A (100) slab of PtCo4 [I4/m] was studied in r²SCAN+rVV10, where its surface energy equals 2.7 J/m².
Within r²SCAN, a (001) slab of BiNi2Gd5 [I4/mcm] (remark: on the Gd side of (001), next to Gd) is found to have an energy of H2's fragments side by side in r2SCAN of -1.61 eV.
Within r²SCAN+rVV10, YbNaSe2 [R-3m] is found to have a bulk modulus of 43 GPa.
Within r²SCAN, Ga2Co5Fe [P4/mmm] is found to have a largest atomic moment of 3.05 μB, a magnetisation of 1.37 T, a size of the spin polarisation at Fermi level of 9 % and a lead of parallel spins over the best other order of 96 meV per magnetic atom.
Within r²SCAN, koutekite (Cu5As2) is found to have a volume of 13 Å³ per atom. Experiment gives it a volume of 13.57 Å³/atom (diffraction).
Within HSE, Ag2BaSiS4 [I222] is found to have a theoretical least direct gap of 2.28 eV and a theoretical band gap with spin-orbit coupling of 1.95 eV. Experiment gives Ag2BaSiS4 (I-42m) a smallest direct gap of 2.7 eV (powder, diffuse reflectance) and a band gap of 2.2 eV (powder, diffuse reflectance).
A (010) slab of Al2ZnGeN4 [Pmn21] was studied in RPBE, where its adsorption energy of H by RPBE equals -1.50 eV.
Within r²SCAN, Br at an interstitial site in GaZr3O [Cmcm] (remark: with the framework broken) is found to have a binding energy of one added Br atom of -3.82 eV.
Within r²SCAN+U, the (011) surface of Cr3(PO4)2 [P21/c] is found to have an ionization potential of 4.6 eV.
Within r²SCAN+rVV10, ordered Mg0.2Cd0.8O [P3m1] is found to have a formation energy of -1.5 eV per atom.
Within r²SCAN, Pd3Ag5 [Cmmm] is found to have a formation energy of -0.1 eV per atom.
A (0001) slab of CaSb4Te7 [P-3m1] was studied in r²SCAN+rVV10, where its surface energy equals 0.2 J/m².